Simulation summary

According to hybrid DFT (HSE06), Ti₂TaSiGe₅ in C2 has an atomic volume of 15.4 Å³/atom.
At the optPBE-vdW level, rock-salt vanadium mononitride shows an atomic volume of 8.8 Å³/atom. Measurements on it find a volume of 8.82 Å³/atom (293 K, diffraction).